Calculated properties

At the r²SCAN+rVV10 level, LuNaKF5 in P-1, triclinic shows an average volume per atom of 15 Å3/atom.

According to r²SCAN+rVV10, ScInTe2 in R-3m has an average volume per atom of 30 Å3/atom.

At the r2SCAN level, O-phase AlNbTi2 shows an average volume per atom of 17 Å3/atom.

According to r²SCAN+rVV10, YSbO2I2 in Cm, monoclinic has an average volume per atom of 24 Å3/atom.

At the r2SCAN level, VTiLaO6 in Cm, monoclinic shows an average volume per atom of 13 Å3/atom.

At the r2SCAN level, VYBa2O6 in Fm-3m, cubic shows an average volume per atom of 14 Å3/atom.

According to r²SCAN+rVV10, Zr2CuSb3 in P-4m2 has an average volume per atom of 22 Å3/atom. Experimentally, it has a volume of 22.51 Å³/atom (diffraction).

According to r2SCAN, LiPSe3 in C2/m, monoclinic has an average volume per atom of 24 Å3/atom.

At the r2SCAN level, Ta3C2N in R-3m shows an average volume per atom of 11 Å3/atom.

At the r2SCAN level, LaLuMn2O6 in R3 shows an average volume per atom of 12 Å3/atom.

At the PBEsol level, ReLa2C2 in Pnma, orthorhombic shows an average volume per atom of 19 Å3/atom.

At the HSE06+D3 level, ScYCCl2 in P3m1, trigonal shows an average volume per atom of 19 Å3/atom.

According to r2SCAN, CaRbSb in P4/nmm, tetragonal has an average volume per atom of 41 Å3/atom.

According to r2SCAN, AgPd2Ca2 in Immm, orthorhombic has an average volume per atom of 22 Å3/atom.

According to r²SCAN+rVV10, RbRu2P2 in I4/mmm has an average volume per atom of 21 Å3/atom.

According to r²SCAN+rVV10, SrGeSe2 in Cc, monoclinic has an average volume per atom of 29 Å3/atom.

At the r2SCAN level, Sn3NiLa in I4mm, tetragonal (spin polarisation off) shows an average volume per atom of 24 Å3/atom.

According to r2SCAN, HfZrF8 in P-4 has an average volume per atom of 11 Å3/atom.

According to r2SCAN, NiLaSr2 in Cmcm, orthorhombic has an average volume per atom of 38 Å3/atom.

According to rev-vdW-DF2, InGaSeS in P-3m1 has an average volume per atom of 26 Å3/atom.

At the r²SCAN+rVV10 level, AlBe2CuTe4 in I-4, tetragonal shows an average volume per atom of 25 Å3/atom.

According to r2SCAN, SrAg in Cmcm (no spin) has an average volume per atom of 32 Å3/atom. As measured, SrAg (Pnma) has a volume of 31.59 Å³/atom (diffraction).

According to r2SCAN, SnRuTh in P4/nmm, tetragonal has an average volume per atom of 24 Å3/atom.

According to r2SCAN, Zr2KTe3 in P-6m2, hexagonal has an average volume per atom of 29 Å3/atom.